Within r2SCAN, hexagonal NiLaP (P63/mmc) is found to have a V/N of 19 Å3/atom. Within Quantum ESPRESSO (PBE), 20 µm of hexagonal (2H) carbon with a dopant density of 4×10¹⁵ cm⁻³ is found to have a VBD of 3960 V, a field required for an electron-initiated impact ionization coefficient of 10⁴/cm of 7.32 MV/cm and an Eth for impact ionization by holes of 6.40 eV. ⅔ CH3 + ⅓ Br on Si(111) at −3% strain was studied in PBEsol, where its grafting energy E_graft equals -0.0313 eV per site. full-Heusler FeCo2Si was studied in r2SCAN, where its heat of formation equals -0.4 eV per atom. Experimentally, it has a formation enthalpy of -154 kJ/mol, or -0.398 eV/atom (powder, 298 K, high-temperature direct synthesis calorimetry). Within an optimally tuned hybrid with spin-orbit coupling, trigonal Sn2HfS6 (P-3m1) is found to have a calculated band-gap energy of 2.3 eV. monoclinic AlSrSiN3 (Cc) was studied in an estimate of Ce³⁺'s light (PBEsol ΔSCF and a learned potential's force constants), where its estimated Stokes shift of the Ce³⁺ emission equals 0.42 eV and its estimated FWHM of each of the two Ce³⁺ emission bands at 300 K equals 259 meV. CsCl-type PdCa (Pm-3m) was studied in PBE, where its magnetic moment equals 0.0 Bohr magnetons per atom. Within r2SCAN+rVV10, cadmium metagermanate ilmenite is found to have a calculated density of 6.90 g/cm3, an energy above the convex hull of competing phases of 1 meV/atom and an atomisation energy per atom of 4.49 eV per atom. In the lab, CdGeO3 (diopside type, C2/c) shows a density of 5.7 g/cm³ (direct density measurement). Within PBE, ThOsSi (P4/nmm) is found to have a V/N of 21 Å3/atom. Within VASP (PBEsol, Makov-Payne), silicon-doped AlGaN alloy (33% Al, doping level 10^19.5 cm^-3, growth conditions T = 1200 °C and Δμ(N) = −1 eV) (remark: the most electrons that any dose of the donor gives) is found to have a doping limit in cm⁻³ (log10) of 20.43. Within r2SCAN, trigonal Pt3OsB (0001) (P-3m1) is found to have a surface formation energy of 1.7 J/m^2. Within PBE, tetragonal dichromium boride (I4/mcm) is found to have a calculated density of 6.77 g/cm3, an energy above the convex hull of competing phases of -1 meV/atom, an atomisation energy per atom of 5.21 eV per atom and a Fermi-level density of states of 0.88 per eV per atom. As measured, it has a density of 6.53 g/cm³ (tetragonal).